| compound | space group | case | theory | remark | result | experiment |
|---|---|---|---|---|---|---|
| K2Na2Mn3O6 | P-1 | - | PBE+U | - | magnetic moment 0.00 μB/atom | - |
| LaYTa2S8 | Cm, no. 8 | - | PET-OMat-S (machine-learned potential) | without LO-TO splitting | top zone-centre optical mode 437 1/cm | - |
| NaLi2Bi3S6 | C2/m, no. 12 | biaxially strained by +3% in the (010) plane | r²SCAN | - | lowest zone-centre optic mode frequency (negative when imaginary) -97.22 1/cm; mean high-frequency relative permittivity 8.039; mean long-wavelength refractive index 2.835 | - |
| Co2CO | P-6m2, no. 187 | - | HSE | - | magnetic moment 0.55 μB/atom | - |
| LiScS2 | P3m1, no. 156 | - | r²SCAN | - | calculated bandgap energy 0.89 eV | - |
| LiBiWO6 | Imma | - | GGA-PBEsol | - | CBM effective mass 0.82 m₀ | - |
| BiSbSeTe2 | - | nanosheet, biaxial in-plane strain ε = +2% | HSEsol | doubtful | electron affinity 4.96 eV | - |
| Ba2CaSnH8 | P4mm, no. 99 | - | PBE+D3(BJ) | - | average volume per atom 14.5 Å³ per atom | - |
| Ge2Si3 | R3m | - | r²SCAN | - | calculated bandgap energy 0.62 eV | - |
| La2NP | R-3m | -1% biaxial strain in the (0001) plane | GGA-PBE | - | strain component in the direction normal to (0001) 0.771 % | - |
| ordered PbZr0.5Ti0.5O3 | I4mm, no. 107 | biaxially strained by -0.8% in the (001) plane | GGA-PBE | - | average volume per atom 13.9 Å³ per atom | - |
| Cs4CdPb3Br12 | Im-3m, no. 229 | biaxially strained by -1.2% in the (001) plane | GGA-PBEsol | - | CBM effective mass 0.28 m₀ | - |
| NiRu2Al3 | P-3m1 | - | GGA-PBE | - | D_calc 7.255 g/cm³; mean NN distance 2.542 Å; a-axis length 4.199 Å; lattice parameter c 5.122 Å; average Ru-site bond length (8 nearest neighbors) 2.567 Å | - |
| gold | Im-3m, no. 229 | - | GGA-PBEsol | doubtful | average volume per atom 17.3 Å³ per atom | Au (Fm-3m): volume 16.96 Å³/atom (diffraction) |
| SnSi2 | P6/mmm | - | PET-OMat-S (machine-learned potential) | doubtful: it relaxed to a cell whose proportions differ from the given one's by over 8% | average volume per atom 20.9 Å³ per atom | - |
| HfWO5 | I4mm | at 6 GPa | GGA-PBE | - | average volume per atom 18.8 Å³ per atom | - |
| LaNiGa2 | Cmmm, no. 65 | - | GGA-PBEsol | - | calculated bandgap energy 0.00 eV | - |
| sodium niobate | R3c, no. 161 | - | MACE-MPA-0 (machine-learned potential) | without LO-TO splitting | top zone-centre optical mode 884 1/cm | - |
| Co2Pd | P-3m1, no. 164 | - | SCAN | - | magnetic moment 1.35 μB/atom | - |
| RuNiCuAl | P4mm, no. 99 | -2% strain applied along the [001] axis | WC | - | density of states N(E) averaged over approximately EF ± 0.2 eV 0.999 states/eV per atom; mean carrier speed at the Fermi energy 2.569 10⁵ m/s; ΔE vs. the undeformed cell 2.118 meV atom⁻¹; uniaxial stress (tension positive) -2.663 GPa | - |
| BeZnSeTe | P3m1, no. 156 | - | GGA-PBEsol | - | formation enthalpy -0.44 eV per atom | - |
| La2FeScO6 | R-3, no. 148 | +3% strain applied along the [0001] axis | rSCAN | - | magnetic moment 0.50 μB/atom | - |
| ordered Sn0.25Si0.25Ge0.5 | P-4m2, no. 115 | - | PET-MAD-S 1.6 (machine-learned potential) | - | lowest zone-centre optic mode frequency (negative when imaginary) 48.97 1/cm | - |
| ordered In0.2Ga0.8Bi | R3m, no. 160 | - | r²SCAN | doubtful: it includes the strain energy of another functional's geometry | formation enthalpy -0.01 eV per atom | - |